DFT results

According to PBEsol, Ti6CuGa2 [P-62m, no. 189] has a formation enthalpy of -0.3 eV/atom. At the HSE06 level, SrSiO3 [Pm-3m, no. 221] shows a formation enthalpy of -2.9 eV/atom. Measurements on SrSiO3 (C2/c) find a formation enthalpy of -371.2 kcal/mol, or -3.219 eV/atom (single crystal, 298 K). According to r²SCAN, TiMnPdCd [Pmmm, no. 47] (biaxially strained by +1.5% in the (010) plane, cell otherwise fixed) (remark: doubtful) has a magnetization M of 0.4 μB/atom. At the rVV10+SOC level, Mg4CoSTe4 [I-4, no. 82] shows a largest local magnetic moment (spin contribution) of 2.141 μB and a maximum magnitude of the site-projected orbital moment of 0.158 μB. At the PBEsol level, PrFeSi [P4/nmm, no. 129] shows an atomic volume of 17 Å³ per atom. At the r²SCAN level, YMn2SnSi [I4mm, no. 107] shows a D(E) averaged from about 0.4 eV below to about 0.4 eV above E_F of 0.503 states/eV per atom and a largest local magnetic moment (spin contribution) of 2.609 μB. According to rVV10, Sr3Bi2S4Te2 [R-3m, no. 166] has an orientationally averaged effective hole mass (harmonic average) of 0.732 m₀, a modulus of rigidity (Hill average) of 23.75 GPa, a modulus of elasticity (Hill average) of 59.56 GPa, a C11 of 81.77 GPa and a C12 of 23.41 GPa. According to HSE06, cubic perovskite NaNbO3 (remark: doubtful) has an average electron effective mass of 0.41 m₀. According to r²SCAN, BaTi2O5 [Pnma, no. 62] ((100) biaxial strain, ε = +0.75%) has an average electron effective mass of 2.16 m₀. According to LDA, TiMnTe4 [P-3m1, no. 164] has an atomic volume of 23 Å³ per atom. According to LDA, CaSn2Zn3O6 [P4mm, no. 99] has a D(E) averaged from about 0.4 eV below to about 0.4 eV above E_F of 0.029 states/eV per atom. At the r²SCAN level, SnSe [I4/m, no. 87] shows an average electron effective mass of 0.48 m₀. According to PBEsol+SOC, B2 CoFe [Pm-3m] has a magnetization M of 2.2 μB/atom. Experiment gives it a saturation moment per atom of 2.42 μB (ordered alloy). At the HSE06 level, ZrCoGe [Pnma, no. 62] ((001) biaxial strain, ε = +1%) shows an atomic volume of 15 Å³ per atom. At the MS-PBEl level, NiAs-type NbS (starting model isostructural with NiAs) shows an atomic volume of 15 Å³ per atom. As measured, NbS (P63/mmc) has a volume of 15.42 Å³/atom (diffraction). At the PET-MAD-S 1.6 (machine-learned potential) level, CdBe2S3 [Cc] shows an atomic volume of 17 Å³ per atom.